First-principles data

With r2SCAN meta-GGA, we obtain for magnesium thioaluminate in Imma, orthorhombic a computed band gap of 2.05 eV. When MgAl2S4 (Pnma) is measured, the band gap is 4.14 eV (single crystal, 300 K, optical energy gap).
Calculations on MnP-type platinum monosilicide with r2SCAN meta-GGA yield a rise of the highest Raman-active line for 1% of linear compression of 12.0 cm⁻¹.
With r2SCAN meta-GGA, we obtain for PbSr₂ in P6̄2m, hexagonal a net magnetic moment of 0.00 μB per atom.
With r²SCAN+rVV10, we obtain for A7 elemental phosphorus in R3̄m, rhombohedral a shear modulus of 69 GPa and a Young's modulus of 155 GPa. In experiments on P (plastic crystal phase), the shear modulus is 1.8 GPa. In experiments on P (white, I-43m), the Young's modulus is 4.61 GPa.
Calculations on NiAs₂O₆ in P3̄1m, trigonal with r²SCAN+U yield a highest vibration at Γ, without the longitudinal shift of 751 cm⁻¹, a share of the strongest infrared line in the strength of all of 47 %, a strength of the strongest infrared line of 2814 km/mol per formula unit, a strength per volume of all the infrared lines of 68.28 km/mol per Å³ and a frequency of the strongest infrared line of 556 cm⁻¹.
Calculations on scandium orthoniobate in P2₁2₁2, orthorhombic with r2SCAN meta-GGA yield a shear modulus of 82 GPa and a Young's modulus of 215 GPa.
With r2SCAN meta-GGA, we obtain for Fe₄Ta₃Hf₂Sr₂Sb₅S₂ in I4̄m2, tetragonal a density of 8.91 g/cm³, a cohesive energy of 5.02 eV/atom and a states at Fermi level of 0.058 per eV per atom.
Calculations on LiMnCu6 in Fm-3m with r2SCAN meta-GGA yield a bulk modulus of 122 GPa.
With r2SCAN meta-GGA, we obtain for yttrium orthoarsenate in P2₁/c, monoclinic a bulk modulus of 122 GPa. Measurements on YAsO4 (zircon, I41/amd) find a bulk modulus of 142 GPa (powder, 300 K, high-pressure XRD).
Calculations on AlYGe in P6₃/mmc, hexagonal with r2SCAN meta-GGA yield a formation energy of -0.66 eV per atom.
Calculations on Ir₂La₅B₆ in R3̄m, rhombohedral with r2SCAN meta-GGA yield a volume of 18.1 Å³ per atom.
Calculations on SrGe2As2 in P42mc (temperature: 300, bands: hse06, carriers: holes, doping: 19) with phonons at Γ and the response to a field (r²SCAN) yield a static permittivity, as AMSET was given it of 21.1 and a polar phonon's effective energy of 16 meV.